Simulation summary

Formula, Symmetry, System, Theory, Remark, Result, expt.
GaIn3SbAs3, Pm, ε_biax = -0.75% in the (001) plane, WC, -, energy relative to the unstrained structure 1.258 meV/atom; mean in-plane stress (negative in compression) -0.785 GPa, -
Ti3RuNi2As3, Amm2, -, DFT (PBE), -, mean atomic volume 14.4 Å3/atom, -
Ba2SrSn3O9, P-3m1, -, DFT (PBE), -, formation energy per atom -2.17 eV atom⁻¹, -
HfAl2PbO6, R32, -, DFT-LDA, doubtful: it includes the strain energy of another functional's geometry, formation energy per atom -2.95 eV atom⁻¹, -
TiTaRuCo, P4mm, +2% biaxial strain in the (110) plane, DFT (PBE), -, DOS within ~0.2 eV of EF 0.702 states/eV per atom; electron spin polarization in an energy window around EF 28.37 %; maximum atom-resolved spin moment 1.322 μB; energy relative to the unstrained structure 10.90 meV/atom; mean in-plane stress (negative in compression) 5.856 GPa, -
TiSiO4, Imm2, -, TPSS, doubtful, electron band mass 5.78 m0, -
GaBP2, R3m, ε_biax = +0.8% in the (0001) plane, r2SCAN+D3(BJ), -, electron band mass 0.32 m0, -
Ta3AlC2, P63/mmc, -, DFT (PBE), -, mean atomic volume 13.4 Å3/atom, "volume = 13.32 Å³/atom (293 K, diffraction)"
NbTaLiAgO6, R3, -, DFT (PBE), doubtful: it includes the strain energy of another functional's geometry, formation energy per atom -2.23 eV atom⁻¹, -
Nb3Sb, Pm-3n, "+2% uniaxial strain along [110], other dimensions held", DFT (PBE), doubtful, DOS within ~0.2 eV of EF 0.503 states/eV per atom, -
B1 zinc sulphide, -, -, DFT-LDA, doubtful: it includes the strain energy of another functional's geometry, energy difference ΔE with respect to the P63/mmc phase -0.57 meV/atom, -
AlBP2, -, 2D slab, revPBE+D3(BJ), -, E_vac − E_VBM 5.10 eV, -
CdHg5S6, C2, -, DFT-LDA, doubtful: it relaxed to a cell whose proportions differ from the given one's by over 8%, directional harmonic mean hole mass ⟨1/mh*⟩⁻¹ 0.529 m0, -
SbNbTe4, P-6m2, "ε = +2.4% along [1-100], all other strain components zero", r2SCAN meta-GGA, -, DOS within ~0.2 eV of EF 0.813 states/eV per atom, -
Zr2NbCN2, Cm, Cm order with 56% unlike pairs, DFT-LDA, -, DOS within ~0.4 eV of EF 0.453 states/eV per atom, -
La2CH2, I-4m2, P = 4 GPa, LAK, -, mean atomic volume 24.1 Å3/atom, -
Mn4Pt2C, Fd-3m, -, DFT (PBE), -, formation energy per atom 0.00 eV atom⁻¹, -
CuCoSbP, P3m1, -, DFT-LDA, -, formation energy per atom -0.09 eV atom⁻¹, -
pyrochlore Ru2Cd2O7, -, -, SevenNet-l3i5 (machine-learned potential), -, formation energy per atom -0.97 eV atom⁻¹, -
Y2In3GaN6, Pmm2, at 4 GPa, PET-MAD-S 1.6 (machine-learned potential), -, mean atomic volume 12.6 Å3/atom, -
ZnCdGa4O8, F-43m, -, r2SCAN meta-GGA, -, formation energy per atom -1.95 eV atom⁻¹, -
MgNa2Se2, Ibam, -1.2% [001] uniaxial strain, DFT (PBEsol), -, "energy relative to the unstrained structure 0.524 meV/atom; uniaxial stress (+ tensile, − compressive) -0.385 GPa", -
tungsten phosphide, P-6m2, ε_biax = -1.5% in the (0001) plane, WC, -, mean atomic volume 14.1 Å3/atom, unstrained WP (Pnma): volume = 14.39 Å³/atom (diffraction)
VZrHfN3, P-3m1, ordered P-3m1 structure with 33% unlike-atom pairs, DFT-LDA, -, formation energy per atom -1.88 eV atom⁻¹, -
Ni4GeSi, P-6m2, -, DFT (PBE), -, mean atomic volume 11.5 Å3/atom, -
CsGaMnO4, Imm2, -, r2SCAN meta-GGA, -, net magnetic moment μ 0.43 μB per atom, -
Ga3InTe2Se2, P3m1, P = 4 GPa, HSE06 hybrid DFT, -, theoretical Eg^dir 0.818 eV, -
lanthanum lutetium oxide, P3m1, +1.5% [11-20] uniaxial strain, rSCAN, -, theoretical Eg^dir 4.858 eV, "unstrained LaLuO3 (perovskite, Pnma): optical gap = 5.6 eV"
YAl3O6, R3, -, DFT (PBEsol), -, mean atomic volume 9.6 Å3/atom, -
HfO2, Pca21, -0.8% uniaxial strain along [010], PET-MAD-S 1.6 (machine-learned potential), -, mean atomic volume 11.1 Å3/atom, unstrained HfO2 (P21/c): volume = 11.53 Å³/atom (diffraction)
Au7Cu3, C2, +1.5% biaxial strain in the (100) plane, EAM (force field), -, energy relative to the unstrained structure 2.856 meV/atom; mean in-plane stress (negative in compression) 2.018 GPa, -
vacancy-ordered double perovskite Rb2TeCl6, Fm-3m, -1.2% biaxial strain in the (001) plane, DFT (PBE), -, energy relative to the unstrained structure 0.695 meV/atom; mean in-plane stress (negative in compression) -0.209 GPa, -